{"formula": "Sn", "sg": "Pm-3m", "case": "started as R-3m", "xc": "GFN1-xTB (tight binding)", "volume [Å³ per atom]": 24.4, "measured": "Sn (I41/amd): volume = 27.05 Å³/atom (diffraction)"}
{"formula": "BiCuF₄", "sg": "R-3m, rhombohedral", "xc": "TPSS", "mean electron mass [electron masses]": 0.89}